First-principles data

Rh2AlIn in R-3m ((2,2) superlattice) was studied in DFT (r2SCAN), where its volume equals 15.0 Å³/atom.
LiCoIrSi in P3m1 ((3,3) superlattice) was studied in DFT (r2SCAN), where its density equals 10.73 g/cm³, its mean distance to the nearest neighbour equals 2.359 Å, its lattice constant a equals 3.967 Å, its lattice constant c equals 9.747 Å, its mean distance from Co to its 8 nearest neighbours equals 2.402 Å and its mean distance from Ir to its 8 nearest neighbours equals 2.462 Å.
Within PET-MAD-S 1.6 (machine-learned potential), AgCu2I2Br2 in P-42m ((2,2) superlattice) is found to have a formation energy of -0.45 eV/atom.
TaNi2 in I4/mmm was studied in DFT (r2SCAN), where its density equals 12.77 g/cm³, its mean distance to the nearest neighbour equals 2.580 Å, its lattice constant a equals 3.149 Å and its lattice constant c equals 7.822 Å. As measured, TaNi2 (I4/mmm) has a = 3.154, c = 7.905 Å (diffraction).
Within DFT (r2SCAN), Ba2MgCu3Sb2P2 in Pmm2 ((1,1) superlattice) is found to have a density of states within about 0.4 eV of the Fermi level of 0.185 states/eV per atom.
Within DFT (r2SCAN), MoRh2Al3 in P4/mmm is found to have a formation energy of -0.79 eV/atom.
Within DFT (PBEsol), Cd3S2Se in Cc is found to have a calculated band gap of 0.80 eV.
Rb2Zn2AsP in P-6m2 ((1,1) superlattice) was studied in hybrid DFT (HSE06), where its electron effective mass equals 0.13 m_e.